{"compound": "MgZn2P2", "space_group": "P-3m1", "method": "r²SCAN+rVV10", "calculated density [g/cm³]": 4.22, "formation energy with respect to competing phases [meV per atom]": -35, "E_coh [eV/atom]": 2.94}
{"compound": "ordered Mg0.75Zn0.25O", "space_group": "Cm", "system": "Al(i)", "method": "a hydrogen-like model (on r²SCAN's band mass)", "remark": "a hydrogen-like estimate", "EC − ED (DD-RSH-CAM) [eV]": 0.11}
{"compound": "copper(I) tetracyanoborate", "space_group": "P-43m", "system": "Va(B) (q = 0)", "method": "DFT-r2SCAN", "change in net magnetic moment per vacancy [μ_B]": 1}
{"compound": "β-tellurium trioxide", "method": "DFT-r2SCAN", "calculated energy band gap [eV]": 1.96, "observed": "band gap = 3.25 eV (VF3-type rhombohedral (phase I, beta-TeO3), powder)"}